formula; space group; case; method; remark; result; experimental value
TiN; Fm-3m; on the lattice of ScN; LDA; -; "D(E) averaged from about 0.2 eV below to about 0.2 eV above E_F 0.500 states/eV per atom; average v_F 6.151 10⁵ m/s; largest local spin magnetic moment μ_spin 0.000 μB"; -
SnZrO3; R3m, no. 160; (0001) plane strained biaxially by -0.5%; PBEsol; -; volume per atom 14 Å^3/atom; -
YIr2Si2; I4/mmm, no. 139; at a pressure of 3 GPa; LDA; -; lowest Γ-point phonon frequency excluding acoustic modes (imaginary reported as negative) 114.5 cm⁻¹; -
WGe2O6; C222, no. 21; -; PBE; -; heat of formation -1.5 eV atom⁻¹; -
zinc blende InAs; -; (001) plane strained biaxially by -1.6%; PBE; -; "ρ 5.398 g cm⁻³; mean nearest-neighbour (NN) spacing 2.667 Å; d_min(As–first shell) 2.667 Å; longest As bond length in the first coordination shell 2.667 Å; relative change in the (001) interplanar spacing 1.677 %"; unstrained InAs (zincblende, F-43m): density 5.667 g/cm³
Li2AgAl; F-43m, no. 216; -; rev-vdW-DF2; -; volume per atom 16 Å^3/atom; volume 16.00 Å³/atom (diffraction)
CdSiMoO6; P312, no. 149; -; LAK; doubtful; orientationally averaged effective hole mass (harmonic average) 1.317 m₀; -
WMo3N4; P-3m1, no. 164; -; LDA; -; "ρ 11.29 g cm⁻³; mean nearest-neighbour (NN) spacing 2.131 Å; unit-cell parameter a 2.820 Å; lattice constant c 22.53 Å"; -
Ti5CN4; R-3m, no. 166; -; GFN1-xTB (tight binding); -; volume per atom 9 Å^3/atom; -
ScGa2AlO6; R-3, no. 148; ordered, space group R-3, 0% unlike pairs; PBE; -; "ρ 4.988 g cm⁻³; mean nearest-neighbour (NN) spacing 1.939 Å; unit-cell parameter a 5.078 Å; lattice constant c 27.50 Å"; -
PbMg2SSe2; P-3m1, no. 164; -; PET-OMAD-S (machine-learned potential); -; heat of formation -1.0 eV atom⁻¹; -
Hf2Au; I4/mmm, no. 139; (001) plane strained biaxially by +1.5%; PBE; -; "D(E) averaged from about 0.2 eV below to about 0.2 eV above E_F 0.406 states/eV per atom; average v_F 4.375 10⁵ m/s; E(ε) − E(0) 4.145 meV atom⁻¹; half-trace of the in-plane stress tensor (compression negative) 2.166 GPa"; -
K2NiSe2O6; R-3m, no. 166; -; r2SCAN; -; net spin moment 0.0 μ_B/atom; -
ZnCu3O4; I4mm, no. 107; -; PBE+D3(BJ); -; volume per atom 12 Å^3/atom; -
Hf3S4Se2; P-3m1, no. 164; ordered, space group P-3m1, 33% unlike pairs; LDA (VWN); doubtful: it includes the strain energy of another functional's geometry; energy relative to the P-3m1 ordering with 17% unlike pairs -3.701 meV atom⁻¹; -
Ni8GeSi3; Pm, no. 6; -; PBE; -; "unit-cell parameter a 5.078 Å; b 3.751 Å; lattice constant c 7.121 Å; ρ 7.669 g cm⁻³; mean nearest-neighbour (NN) spacing 2.333 Å; conventional-cell β 90.30 °"; -